Task: estimate the GW (G₀W₀@HSE06) result for monoclinic AgYSr₂Se₄ (P2/m) (at 2 GPa).
Answer: theoretical band gap 2.00 eV

Task: estimate the r²SCAN result for wurtzite boron nitride.
Answer: ΘD (elastic) 1940 K
Experimentally, it has a Debye temperature of 1460 K (w-BN (wurtzite)).

Task: estimate the optB86b-vdW result for monoclinic InAu₂Ag₄ (Cm).
Answer: density of states within about 0.4 eV of the Fermi energy 0.278 states/eV per atom

Task: estimate the PET-OMAD-S (machine-learned potential) result for NaCl-type magnesium telluride.
Answer: G_Hill 30.86 GPa, modulus of elasticity (Hill average) 77.43 GPa, elastic modulus C11 104.2 GPa, elastic modulus C12 26.79 GPa, elastic modulus C44 26.51 GPa and Γ-point frequency of the computational cell's topmost phonon branch 179.2 cm-1

Q: What does HSE give for tetragonal Zn₂MnBa₂As₂O₂ (I4/mmm) (-0.5% biaxial strain in the (001) plane)?
A: The net spin moment is 0.55 μ_B/atom.

Q: What does SCAN+rVV10 give for tetragonal Li₂RbSeCl (I4mm) (remark: doubtful: the cell isn't fully relaxed)?
A: The average volume per atom is 23.4 Å³/atom.

Task: estimate the DFT-LDA result for orthorhombic SnGeSi₂O₈ (Cmm2).
Answer: average volume per atom 9.1 Å³/atom

Task: estimate the N12-SX result for rhombohedral ZrCdN₂ (R3̄m).
Answer: theoretical minimum direct energy gap 3.362 eV

Task: estimate the HSE03 result for tetragonal In₂AuSrGe (I4mm).
Answer: theoretical band gap 0.00 eV

Q: What does GGA-PBEsol give for tetragonal AgNbHf (P4/nmm)?
A: The ΔEf is -0.10 eV atom⁻¹.

Q: What does HSE give for ZnO (P63mc) (+1% biaxial strain in the (11-20) plane)?
A: The theoretical band gap is 2.35 eV.
When unstrained ZnO (phase not stated) is measured, the band gap is 3.4 eV (Zn-excess phosphor).

Task: estimate the DFT-LDA result for tetragonal PbSnCd₂As₄ (I4̄2m).
Answer: density of states within about 0.2 eV of the Fermi energy 0.115 states/eV per atom

Task: estimate the r²SCAN result for cubic RhMgLiH₆ (F4̄3m).
Answer: ρ 3.276 g/cm³, average nearest-neighbor distance ⟨dNN⟩ 1.787 Å, length of lattice vector a 6.575 Å and average distance from the Li site to its 12 nearest neighbors 2.325 Å

Q: What does r2SCAN0 give for cubic Li₃N (trilithium nitride) (Pm3̄m) (+1.5% uniaxial strain along [001])?
A: The theoretical minimum direct energy gap is 3.468 eV.

Task: estimate the HSE result for ZnCd4S2Se3 (Imm2).
Answer: theoretical band gap 1.76 eV

Q: What does HSE give for Ba3CoN2O (P4/mmm)?
A: The average volume per atom is 21.8 Å³/atom.

Q: What does r²SCAN give for In2Te (R-3m)?
A: The average volume per atom is 31.2 Å³/atom.

Task: estimate the PET-OMat-S (machine-learned potential) result for tetragonal Pt₂TiZrSi₂ (P4̄m2).
Answer: average volume per atom 18.1 Å³/atom

Q: What does r²SCAN give for chalcopyrite ZnSiP2 (I-42d)?
A: The length of lattice vector a is 5.377 Å, the c is 10.47 Å, the ρ is 3.411 g/cm³, the average nearest-neighbor distance ⟨dNN⟩ is 2.283 Å, the d_min(P–first shell) is 2.256 Å and the maximum distance from P to its first-shell neighbors is 2.362 Å.
When it is measured, a = 5.4, c = 10.44 Å and the density is 3.35 g/cm³ (chalcopyrite, pycnometric).

Task: estimate the WC result for orthorhombic Ti₂CaSrO₆ (Imm2) (remark: doubtful: it includes the strain energy of another functional's geometry).
Answer: energy of mixing ΔE_mix (reference states: CaTiO₃ and SrTiO₃, both in space group Imma) 8.358 meV per atom

Task: estimate the GGA-PBEsol result for luzonite-type Ga₃InN₄ (+2% uniaxial strain along [110]).
Answer: average volume per atom 12.4 Å³/atom

Q: What does GGA-PBEsol give for triclinic KCs₃H₄O₄ (P1)?
A: The theoretical band gap is 3.76 eV.

Q: What does PET-OMat-S (machine-learned potential) give for orthorhombic In₂ScAlN₄ (Cmmm)?
A: The average volume per atom is 11.6 Å³/atom.

Q: What does WC give for Na2AlGaSe4 (I-42m) (remark: doubtful)?
A: The directionally averaged hole effective mass (harmonic mean) is 0.853 m0.

Task: estimate the PET-OMat-S (machine-learned potential) result for SrCaZnBi2 (Cmc21).
Answer: average volume per atom 32.1 Å³/atom

Task: estimate the BEEF-vdW result for NbRuC (P3m1).
Answer: ΔEf -0.09 eV atom⁻¹

Task: estimate the GGA-PBEsol result for scheelite-type lutetium vanadate (I4₁/a) (+1% biaxial strain in the (110) plane).
Answer: theoretical minimum direct energy gap 2.499 eV
When unstrained LuVO4 (I41/amd) is measured, the band gap is 3.8 eV (single crystal).

Q: What does SevenNet-0 (machine-learned potential) give for MgHfAu2 (Fm-3m) (remark: without LO-TO splitting)?
A: The ω_max(Γ) is 195 cm-1.

Task: estimate the GGA-PBEsol result for orthorhombic AuSr₂ (Pnnm) (-1.2% biaxial strain in the (010) plane).
Answer: theoretical band gap 0.00 eV

Task: estimate the r²SCAN result for trigonal PtHfSe₃Te (P3m1) (remark: doubtful: it includes the strain energy of another functional's geometry).
Answer: ΔEf -0.98 eV atom⁻¹

Q: What does r2SCAN50 give for K3Zn2F7 (I4/mmm) (+0.8% biaxial strain in the (100) plane)?
A: The theoretical band gap is 10.78 eV.

Q: What does DFT-LDA give for rhombohedral Ga₃B₂NAs₄ (R3m)?
A: The density of states within about 0.2 eV of the Fermi energy is 0.073 states/eV per atom.